Calculated properties

At the TASK level, As1 F1 Se1 in #186 shows a computed lowest direct bandgap of 2.525 eV.
At the MACE-MPA-0 (machine-learned potential) level, ScTaNb in P3m1 shows a volume of 19.4 Å3/atom.
At the rVV10 level, C₁₄H₂₄N₂NiO₁₅P₄ in #15 (pressurized to 4 GPa) (remark: without LO-TO splitting) shows a highest Γ-point phonon frequency of 3264 cm⁻¹.
According to LDA, Sc6TeSe in Amm2 has a DOS near E_F (about ±0.2 eV) of 1.192 states/eV per atom.
According to r2SCAN, Se8 Sn1 Tl4 in #160 (-2.25% uniaxial strain parallel to [0001]) has a volume of 29.1 Å3/atom.
At the r2SCAN level, Ni4 Ti3 in #148 (pressurized to 6 GPa) shows a volume of 12.5 Å3/atom. Measurements on Ni4 Ti3 (R-3) at ambient pressure find a volume of 13.23 Å³/atom (diffraction).
According to r2SCAN, Mo1 Ni1 Ru1 W1 in #25 has an enthalpy of formation of 0.09 eV per atom.
At the MACE-MPA-0 (machine-learned potential) level, Ni4SiGe3 in Pm (+3% biaxial strain in the (010) plane) shows a volume of 13.4 Å3/atom.
According to WC, Ag3 La2 Sr1 Zn3 in #189 (remark: doubtful: it includes the strain energy of another functional's geometry) has an enthalpy of formation of -0.25 eV per atom.
At the r2SCAN level, Co1 Cr1 O4 Ru1 in #74 shows a largest single-site spin moment (m_max) of 2.850 Bohr magnetons.
At the M06-SX level, Al1 Ga6 Mg1 in #123 (pressurized to 10 GPa) shows a DOS near E_F (about ±0.2 eV) of 0.251 states/eV per atom.
At the MACE-MPA-0 (machine-learned potential) level, InGa3As3Bi in R3m shows an isotropic shear modulus μ (Hill approximation) of 13.96 GPa, an isotropic Young's modulus in the Voigt–Reuss–Hill (VRH) scheme of 37.74 GPa, a C11 of 60.09 GPa, a C12 of 27.78 GPa, a C13 of 32.30 GPa and a C33 of 81.49 GPa.